Simulation summary

| compound | space group | functional | volume per atom [A^3/atom] | measured |
|---|---|---|---|---|
| PbHfO3 | Pbam | hybrid DFT (HSE06) | 14 | volume = 13.97 Å³/atom (diffraction) |
| fluorite CdF₂ | Fm3̄m | optB88-vdW | 13 | volume = 13.03 Å³/atom (diffraction) |
| Cr₅B₃ | I4/mcm | r2SCAN+rVV10 | 9 | volume = 9.18 Å³/atom (diffraction) |
| Cs3Sb2I9 | P-3m1 | DFT (r2SCAN) | 47 | volume = 46.04 Å³/atom (diffraction) |